First-principles data

With HSE12s+SOC, we obtain for C18H4Cl4As4S4 [P-1] (+1.5% uniaxial deformation along [001]) a calculated direct band gap of 1.513 eV.

Calculations on CoNi2Pt [I-4m2] with rev-vdW-DF2 yield a DOS near EF (about ±0.2 eV) of 1.288 states/eV per atom, a Fermi velocity averaged over the Fermi surface of 2.575 10⁵ m/s, a spin polarization around the Fermi energy of -64.96 % and a highest spin magnetic moment among all atomic sites of 1.754 Bohr magnetons.

When unstrained O7Si2Y2 (P21/m) is measured, the volume is 12.79 Å³/atom (diffraction). Calculations on O7Si2Y2 [P21/m] (biaxially strained by +1% in the (010) plane) with r2SCAN yield a V/N of 13.0 Å³/atom.

Calculations on AlAs2GaIn2P2 [Ima2] with PBEsol yield a formation enthalpy of -0.29 eV per atom.

Calculations on orthorhombic CuGeO3 [Pmma] (+1.5% [001]/[100] shear strain) with HSE06+D3(BJ) yield a highest spin magnetic moment among all atomic sites of 0.754 Bohr magnetons.

With MS2, we obtain for B2CaSe4 [I4/m] a V/N of 22.0 Å³/atom.

Experiment gives CdGeP2 (I-42d) a band gap of 1.8 eV (chalcopyrite, 298 K). Calculations on chalcopyrite CdGeP2 [I-42d] with HSEsol yield a calculated band-gap energy of 1.60 eV.

With PET-OMAD-S (machine-learned potential), we obtain for Ba3In2Ge4 [C2/m] (remark: without LO-TO splitting) a top zone-centre optical mode of 189 cm^-1.

Calculations on Cl3Cs2I3Ti [Fmm2] with PBEsol yield a formation enthalpy of -1.63 eV per atom.

With PBEsol, we obtain for Sc4O [Cmce] a DOS near EF (about ±0.2 eV) of 1.585 states/eV per atom.

With PBEsol+D3(BJ), we obtain for C4H10F4GeS2 [P21/c] (at 6 gigapascals) a calculated direct band gap of 4.643 eV.

Calculations on TaMo3Pt2Co2 [Fmm2] with r2SCAN yield a formation enthalpy of -0.16 eV per atom.

With GW (G0W0 from r2SCAN), we obtain for Zn5SeTe4 [Cm] (+1% uniaxial strain along [001]) a calculated direct band gap of 2.288 eV.

Calculations on BaLa5S8 [I-4] with TM yield a formation enthalpy of -2.34 eV per atom.

With LDA, we obtain for CrMn2Te6 [C2/m] a net magnetization of 0.94 μB/atom.

With PET-OMAD-S (machine-learned potential), we obtain for Ag2CaLi2Sb2 [R-3m] a Hill shear modulus of 24.25 GPa, a polycrystalline Young's modulus (Hill) of 62.01 GPa, an elastic constant C11 of 107.3 GPa, an elastic constant C12 of 37.56 GPa, an elastic constant C13 of 17.02 GPa and an elastic constant C33 of 75.13 GPa.

Calculations on FeO4Y2 [I4/mmm] (at 6 gigapascals) with r2SCAN yield a V/N of 11.6 Å³/atom.

Calculations on Hg2ZnSeTe2 [P3m1] (at 4 GPa) with PBEsol yield a V/N of 28.3 Å³/atom.

With HSE06, we obtain for MnNb4 [C2/m] a calculated band-gap energy of 0.00 eV.

With HSE06+D3(BJ), we obtain for Bi3S2SbTe4 [R3m] a calculated direct band gap of 0.982 eV.

Calculations on Ba2Lu2O5 [Ima2] (+0.75% biaxial strain in the (100) plane) with r2SCAN yield an electron band mass of 0.52 m₀.

Experimentally, SZn (phase not stated) at ambient pressure has a band gap of 3.7 eV (bulk). With HSE06, we obtain for SZn [P63mc] (at 2.5 gigapascals) a calculated band-gap energy of 3.47 eV.

Calculations on IrMn4Ta5 [P4/mmm] with vdW-DF2 yield a DOS near EF (about ±0.2 eV) of 0.679 states/eV per atom.

Calculations on S8TaW3 [P-6m2] with HSE06+D3(BJ) (remark: doubtful: it includes the strain energy of another functional's geometry) yield a formation enthalpy of -1.03 eV per atom.

With rVV10, we obtain for CS2 [Cmce] a calculated direct band gap of 2.661 eV.

With HSE12, we obtain for Cr2RhCu [P4/mmm] a net magnetization of 0.00 μB/atom.

With MACE-MPA-0 (machine-learned potential), we obtain for FePd [R-3m] (remark: without LO-TO splitting) a top zone-centre optical mode of 225 cm^-1.

Calculations on FeKP [P4/nmm] (at 1.5 gigapascals) with PBEsol yield a DOS near EF (about ±0.2 eV) of 0.533 states/eV per atom.

Calculations on AlGa2N3 [C222] with r2SCAN yield a V/N of 11.1 Å³/atom.

With r2SCAN, we obtain for LaAuSb [P63/mmc] a formation enthalpy of -1.12 eV per atom.

With OFR2, we obtain for BV2 [I4/mcm] a DOS near EF (about ±0.2 eV) of 0.591 states/eV per atom.

Calculations on MoNb2Ti [P4/mmm] with TASK yield a DOS near EF (about ±0.2 eV) of 1.169 states/eV per atom and a Fermi velocity averaged over the Fermi surface of 4.249 10⁵ m/s.